Computed values

CdBi2PbO6 [#146], P on the O site (P_{O}) (site 1 of 2), 1 of 24 replaced / optPBE-vdW / calculated E_gap (HOMO-LUMO): 0.339 eV
GaFe3N4 [#215] / PBEsol+DMFT / maximum long-time d-shell magnetic moment in the paramagnetic phase: 0.582 μB / highest instantaneous on-site magnetic moment of the d electrons: 1.995 μB / QP mass enhancement: 1.643
HgGa2Po4 [I-42m], (101) surface, 16.5 Å film / r²SCAN / surface energy σ: 0.32 J m-2
YRuZn2 [#139] / WC / D(E) averaged from about 0.4 eV below to about 0.4 eV above E_F: 0.379 states/eV per atom
SrInP [#156], neutral P vacancy (V_{P}), 27-atom supercell / r²SCAN / mean outward displacement of first-shell atoms from the defect site: -0.054 Å / largest displacement magnitude among host-lattice atoms: 0.224 Å
K2Li2HfSe4 [#12] / PBEsol / atomic volume: 23.5 Å³ per atom
Cu3Au-type CrPt3, (311) surface plane, 7.0 Å thick / PET-OMat-S (machine-learned potential) / surface energy σ: 2.17 J m-2
Y6BiO12 [#148] / LDA (remark: doubtful: a reported test of magnetic order or of stability may not show what is said of it) / D(E) averaged from about 0.4 eV below to about 0.4 eV above E_F: 0.565 states/eV per atom
Hf3AuCu2Zn3 [#157], neutral Zn vacancy (V_{Zn}), 27-atom supercell / r²SCAN / D(E) averaged from about 0.4 eV below to about 0.4 eV above E_F: 0.627 states/eV per atom
MgAu8Al2 [C2/m], (110) surface, 7.7 Å film / HSE06 (remark: doubtful) / D(E) averaged from about 0.2 eV below to about 0.2 eV above E_F: 0.247 states/eV per atom
Ti4Fe5Al [P4/mmm], neutral Fe vacancy (next to 6 Fe and 8 Ti), 40-atom cell / r²SCAN / largest displacement magnitude among host-lattice atoms: 0.036 Å
ordered PbSe0.5Te0.5 [#141], (110) surface plane, 8.9 Å thick / TASK / calculated lowest direct band-gap energy E_dir: 1.982 eV; vs expt.: bulk PbSe0.5Te0.5 (alloy, Fm-3m): band gap 0.3 eV (300 K, optical gap)
L12 ScRh3 / PBEsol / D(E) averaged from about 0.2 eV below to about 0.2 eV above E_F: 0.914 states/eV per atom / mean magnitude of the group velocity on the Fermi surface: 4.012 10⁵ m/s
Ba4CuZn [P4/mmm], (101) surface, 11.5 Å film / HSE06 / D(E) averaged from about 0.2 eV below to about 0.2 eV above E_F: 0.863 states/eV per atom
ScZr4N4 [#87], (001) surface plane, 6.8 Å thick / r2SCAN+SOC (remark: doubtful: it includes the strain energy of another functional's geometry) / surface energy σ: 1.53 J m-2
Mo6PtAg [Pm-3], neutral Pt vacancy, 32-atom cell, from the pure elements / PET-OMat-S (machine-learned potential) / E_form: 4.23 eV
Y3NiGa3Sn2 [#157], neutral Sn vacancy (V_{Sn}), pure-element reservoirs, 27-atom supercell / HSE06 (remark: doubtful: it includes the strain energy of another functional's geometry) / E_form: 1.51 eV
Sr2SnGe2 [#127], neutral Ge vacancy (V_{Ge}), 30-atom supercell / r²SCAN / mean outward displacement of first-shell atoms from the defect site: -0.053 Å / largest displacement magnitude among host-lattice atoms: 0.281 Å
CsPdTe [C2/m], (010) surface, 9.1 Å film / r²SCAN / EA: 3.94 eV
Rh8Al [#139] / PBEsol / D(E) averaged from about 0.2 eV below to about 0.2 eV above E_F: 1.439 states/eV per atom / Voigt–Reuss–Hill shear modulus: 128.4 GPa / Young's modulus (Voigt–Reuss–Hill average): 332.6 GPa / single-crystal elastic constant C11: 467.4 GPa / single-crystal elastic constant C12: 142.2 GPa / single-crystal elastic constant C13: 202.0 GPa
Na10Pd5S9O [#8], two solute atoms near each other / PBEsol (remark: doubtful: the reference from which the result counts may be unsound) / energy of the pair relative to the two isolated defects: -0.311 eV
La3Ir4P4 [#71], neutral La self-interstitial (La_{i}), 33-atom supercell / HSE06 / D(E) averaged from about 0.4 eV below to about 0.4 eV above E_F: 0.292 states/eV per atom
Co3Pd [#139] / r²SCAN / lattice constant a: 3.656 Å / lattice parameter c: 7.197 Å
K2VCl3F [#71], (010) surface plane, 12.2 Å thick / r²SCAN (remark: not the ground state) / EA: 2.01 eV